CaO9Ta2Y2 (space group I4/mmm), 4 GPa | r²SCAN | calculated bandgap 2.60 eV
GeN2OSi (space group Cm) | GGA-PBE (remark: doubtful) | hole effective mass (harmonic mean over directions) 2.829 m0
CaO2Sr (space group P-6m2), uniaxial strain ∥ [1-100]: -1% | PET-OMAD-S+D3(BJ) (machine-learned potential) | ΔE vs. the undeformed cell 0.698 meV per atom | stress along the uniaxial loading direction (positive for tension) -1.468 GPa
AgNaO (space group F-43m), (001)-plane biaxial strain: +1% | GGA-PBEsol | min. optical phonon freq. at Γ (imag. as negative) 102.9 cm⁻¹
C4Ge2Si5Sn (space group P3m1) | GGA-PBE | unit-cell parameter a 3.419 Å | cell parameter along the c axis 17.36 Å | density 4.274 g/cm³ | avg. NN distance rNN 1.992 Å | shortest bond length from Ge to its first coordination sphere 2.274 Å | first-shell Ge bond distance (max.) 2.395 Å
baddeleyite-type HfO2, +3% axial strain along [100] at fixed cross-section | HSE06@PBE | calculated smallest valence-to-conduction band gap at the same k-point 5.790 eV [measured: unstrained HfO2 (monoclinic, P21/c): smallest direct gap 5.61 eV (powder, 300 K, diffuse reflectance)]
HfNbO4 (space group Cmmm), in the unit cell of NbTiO4 | GGA-PBE | density of states within about 0.2 eV of the Fermi energy 0.383 states/eV per atom
Na2CoFeO4 (space group P-3m1) | GGA-PBEsol | max. atomic spin moment ms 4.014 Bohr magnetons
D023 Al3Hf (space group I4/mmm), biaxially strained by +3% in the (110) plane, cell otherwise fixed | r²SCAN | avg. NN distance rNN 2.810 Å | shortest bond length from Al to its first coordination sphere 2.809 Å | first-shell Al bond distance (max.) 3.053 Å
Nb (space group Im-3m), +1% biaxial strain in the (001) plane | optB88-vdW | density of states within about 0.2 eV of the Fermi energy 1.582 states/eV per atom | mean Fermi speed 5.395 10⁵ m/s | ΔE vs. the undeformed cell 2.053 meV per atom | mean in-plane stress (negative in compression) 1.998 GPa
AlAs2Ga2P (space group I-4m2), (001)-plane biaxial strain: +2% | GGA-PBE (remark: without LO-TO splitting) | highest phonon wavenumber at q = 0 (without LO–TO splitting) 365 cm⁻¹
L12 Fe3Ga, uniaxial strain ∥ [001]: -2.4% | PET-OMat-S (machine-learned potential) (remark: without LO-TO splitting) | highest phonon wavenumber at q = 0 (without LO–TO splitting) 281 cm⁻¹